First-principles data

wurtzite GaN with La on 16.7% of the cation sites, (0001) film at +1% biaxial strain, one quasi-random Ga40La8N48 cell
functional: LDA
remark: not checked against measurements
lattice parameter a: 3.318 angstrom
c: 5.243 angstrom

rock-salt-structured MgO with Mg-site Be substitution (2 in 16 f.u.), one quasi-random cell, (001) film at 0% biaxial strain, space group Cm, pseudocubic axes a ≤ b
functional: LDA
remark: not checked against measurements
lattice parameter a: 4.135 angstrom
b: 4.144 angstrom
lattice constant c: 4.135 angstrom
cell volume per formula unit: 17.71 Å^3
maximum angular distortion of the unit cell from 90°: 0.5 degrees

anatase (TiO2)_8 containing 4 substitutional Si at Ti positions, single SQS, zero stress, space group P2221, ideal anatase axes with a ≤ b
functional: r2SCAN+rVV10
remark: not checked against measurements
lattice parameter a: 3.625 angstrom
b: 3.625 angstrom
lattice constant c: 9.054 angstrom
cell volume per formula unit: 29.74 Å^3
maximum angular distortion of the unit cell from 90°: 0.1 degrees

anatase-type TiO2 with Ti-site co-doping by 1 Ca and 2 Ta per 16 formula units, minimum-energy configuration among those examined, symmetry P1, at zero applied stress, ideal anatase axes ordered a ≤ b
functional: PBEsol
remark: not checked against measurements
lattice parameter a: 3.789 angstrom
b: 3.812 angstrom
lattice constant c: 9.834 angstrom
cell volume per formula unit: 35.51 Å^3
maximum angular distortion of the unit cell from 90°: 0.2 degrees

polar Pca2₁ orthorhombic ZrO2, (111) film, biaxial in-plane strain of 0%
functional: LDA
remark: not checked against measurements
lattice parameter a: 5.214 angstrom
lattice parameter b: 5.016 angstrom
c: 5.030 angstrom

zb-Al0.67Sc0.33N:Gd with Gd on 4.17% of cation sites, zero external stress, random alloy modelled by one Al30Sc16Gd2N48 SQS
functional: LDA
remark: not checked against measurements
lattice parameter a: 4.532 angstrom

polar orthorhombic (space group No. 29) ZrO2 with Al on 6.25% of cation sites, compensating V_O on 1.56% and uncompensated V_O on 1.56% of O sites, zero external stress, random alloy modelled by one Zr30Al2O62 SQS
functional: HSE06
remark: not checked against measurements
lattice parameter a: 5.249 angstrom
lattice parameter b: 5.033 angstrom
c: 5.056 angstrom

orthorhombic Pd2Ta (Immm, #71)
functional: PBEsol
lattice parameter a: 2.848 angstrom
b: 3.8399 angstrom
lattice constant c: 8.3801 angstrom
experiment: a = 2.896, b = 3.79, c = 8.397 Å (diffraction, on the paper's own axes)

Be-doped polar orthorhombic Hf0.5Zr0.5O2 (Pca2₁) with Be on 3.12% of cation sites and charge-compensating vacancies on 1.56% of O sites, (111) film, equibiaxial strain 0%, one SQS realization, cell contents Zr16Hf15BeO63
functional: r2SCAN
remark: not checked against measurements
lattice parameter a: 5.261 angstrom
lattice parameter b: 5.056 angstrom
c: 5.091 angstrom

anatase TiO2 supercell of 8 formula units with 2 Ti replaced by Al and 1 O vacancy, lowest arrangement found, (101) film at 0% biaxial strain, space group P-1, the ideal anatase cell's axes
functional: PBEsol
remark: not checked against measurements; the anatase cell is partly reconstructed; for one orientation of the dopants
lattice parameter a: 3.428 angstrom
b: 3.646 angstrom
lattice constant c: 10.265 angstrom
cell volume per formula unit: 31.32 Å^3
maximum angular distortion of the unit cell from 90°: 12.0 degrees

SrTiO3 perovskite, P1 phase, (001) film, biaxial strain of 0%, a ≤ b in pseudocubic notation
functional: LDA
remark: not checked against measurements; its symmetry isn't settled
lattice parameter a: 3.854 angstrom
b: 3.854 angstrom
lattice constant c: 3.866 angstrom
cell volume per formula unit: 57.40 Å^3
average M–X–M angle between connected octahedra: 171.3 degrees
maximum angular distortion of the unit cell from 90°: 0.1 degrees

Mn5Si3-type Zr5Si3 (P63/mcm)
functional: r2SCAN
lattice parameter a: 7.997 angstrom
lattice constant c: 5.571 angstrom
experiment: a = 7.885, c = 5.558 Å (Mn5Si3 type)